rhombohedral MgI2 (R-3m) by PBE+D3(BJ) => volume 33.6 Å³/atom [expt.: MgI2 (P-3m1): volume 34.18 Å³/atom (150 K, diffraction)]
Pr2V9Rh2Pd (Cmcm) by DFT (PBE) => volume 16.8 Å³/atom
orthorhombic PbSe (Cmcm), under 1 GPa pressure by GFN1-xTB (tight binding) (remark: doubtful: it relaxed to a cell whose proportions differ from the given one's by over 8%) => volume 25.4 Å³/atom [expt.: PbSe (Fm-3m) at ambient pressure: volume 28.67 Å³/atom (298 K, diffraction)]
orthorhombic ordered Ge0.625Si0.375 (Pmm2) by DFT (PBEsol) => volume 21.8 Å³/atom
cubic BaTiO3 (Pm-3m), ε_biax = -3% in the (111) plane by PET-MAD-S 1.6 (machine-learned potential) => volume 12.2 Å³/atom [expt.: unstrained BaTiO3 (Pm-3m): volume 13.61 Å³/atom (diffraction)]
trigonal CoCu2 (P-3m1), under 4 GPa pressure by DFT (PBEsol) => volume 10.8 Å³/atom
trigonal TiSi3O8 (P3) by CHGNet 0.3.0 (machine-learned potential) => volume 18.0 Å³/atom
tetragonal ordered Ti0.5Zr0.5C (P4/nmm) by DFT (PBEsol) => volume 11.4 Å³/atom
hexagonal GaCrP (P-62m) by PET-OMat-S (machine-learned potential) => volume 13.2 Å³/atom
tetragonal Pb2SnTiO6 (P4/mmm), under 9 GPa pressure by DFT (LDA) => volume 12.1 Å³/atom
orthorhombic Ta2O5 (Cmmm), under 5 GPa pressure by DFT (PBEsol) => volume 13.5 Å³/atom [expt.: Ta2O5 (Pmmm) at ambient pressure: volume 12.73 Å³/atom (diffraction)]
AgPtAu2 (P-6m2) by EAM (force field) => volume 16.5 Å³/atom